Simulation summary

## rhombohedral Ga2AlInO6 (space group R3), at 4 GPa
DFT-PBEsol results
change in cell volume: -1.897 %

## tetragonal PbSi4C5 (space group I-4)
AM05 results
CBM effective mass: 0.34 m₀

## HfPtSi (space group Pnma)
DFT-PBE results
average volume per atom: 16.3 Å3/atom
observed: volume 15.91 Å³/atom (diffraction)

## monoclinic PdNi3Ge4 (space group Pm), uniaxially strained by -1% along [100]
DFT (LDA) results
density of states within about 0.2 eV of the Fermi energy: 0.324 states/eV per atom

## tetragonal Sr2TaSnO6 (space group P4/mmm), at 1.5 GPa
DFT-PBE results
change in cell volume: -1.202 %

## monoclinic InGa3Al2N6 (space group Cm)
WC results
CBM effective mass: 0.18 m₀

## RbV2O5 (space group Pmmn)
PBE+U results
highest spin magnetic moment among all atomic sites: 0.647 Bohr magnetons

## MgSnO3 (space group P4mm)
HSE06@PBE results
theoretical bandgap: 2.75 eV
observed: MgSnO3 (phase not stated): optical gap 3.38 eV (film, direct allowed, spray-deposited from 1:1 Mg:Sn solution, annealed at 500 C, Tauc plot)

## orthorhombic Y2ZrNb (space group Pmm2)
PET-MAD-S 1.6 (machine-learned potential) results
remark: doubtful: it relaxed to a cell whose proportions differ from the given one's by over 8%
formation energy from the elements: 0.26 eV per atom

## Ge3Si (space group P3m1), -4.5% biaxial strain in the (0001) plane
DFT-PBE results
total energy per atom referenced to zero strain: 55.85 meV/atom
direction-averaged in-plane stress σip (positive for tension): -9.324 GPa

## Hg3S2Te (space group C2), P1 order with 13% unlike pairs
PBEsol+D3(BJ) results
CBM effective mass: 0.48 m₀

## PdHg2Zn (space group Pmm2), -1.5% biaxial strain in the (001) plane
DFT-PBEsol results
remark: doubtful
total energy per atom referenced to zero strain: 2.880 meV/atom